compound, symmetry, measured, theory, remark, bulk modulus B [GPa]
ZrGeO4, I41/a, bulk modulus 238 GPa (high-pressure angle-dispersive powder X-ray diffraction), PET-OMAD-S (machine-learned potential), -, 218
Ti2In2N, R-3m, -, PET-MAD-S 1.6 (machine-learned potential), -, 107
ordered W0.5Mo0.5Te1.75Se0.25, Pm, -, rVV10, -, 41
SrSc2HfO6, P-3m1, -, PET-OMAD-S (machine-learned potential), -, 148
WMoRhPt, Pmmm, -, MACE-MPA-0 (machine-learned potential), -, 296
Sr2CoAuN, P4/mmm, -, hybrid DFT (HSE06), -, 73
ordered InSe0.5S0.5, P2/m, -, DFT (LDA), doubtful: it relaxed to a cell whose proportions differ from the given one's by over 8%, 39
KBiSSe, R3m, -, PET-OMAD-S (machine-learned potential), -, 36